DFT results

formula  symmetry  method  volume [Å³/atom]  measured
Ga2AlAsSe3  Cm  HSEsol  24  -
hexagonal Ti5Ge3  P6_3/mcm  r²SCAN  16  volume 16.06 Å³/atom (diffraction)
hexagonal ErFe4B  P6/mmm  r²SCAN  13  volume 12.77 Å³/atom (diffraction)
rhombohedral BaSn(BO3)2  R-3  r²SCAN  13  -